Ca2Fe4Si3As [Amm2] by r²SCAN -> shear modulus G 63 GPa, Young's modulus 152 GPa
Ni3In2Bi5 [P4/mmm] by r²SCAN+rVV10 -> magnetization M 0.00 Bohr magnetons per atom
TaMoO4 [I4_1md] by r²SCAN+U -> calculated minimum vertical gap between the valence and conduction bands 2.29 eV
Zr3Ni4Bi4 [P-43m] by r²SCAN -> E_form -0.41 eV/atom
RbCeHgO3 [Cmmm] by r²SCAN -> magnetization M 0.00 Bohr magnetons per atom
AgPdNbO4 [Ama2] by r²SCAN -> E_form -1.60 eV/atom
LaMn2Si2 [I4/mmm], (103) slab by r²SCAN -> surface energy per unit area 1.17 J/m2
Rb5ZnGeBr3 [P4/mmm] by r²SCAN -> magnetization M 0.00 Bohr magnetons per atom
Zr3TaRe4 [Im-3m] by r²SCAN -> compression modulus 227 GPa
VCr3Al2 [P4mm] by r²SCAN -> calculated bandgap energy 0.00 eV
PrZn3WN5 [P2_1/c] by r²SCAN (remark: 4f moments left out) -> magnetization M 0.00 Bohr magnetons per atom
GeBr2 [Fd-3m] by r²SCAN -> mean atomic volume 30.8 Å3/atom [measured: GeBr2 (P21/c): volume 30.49 Å³/atom (diffraction)]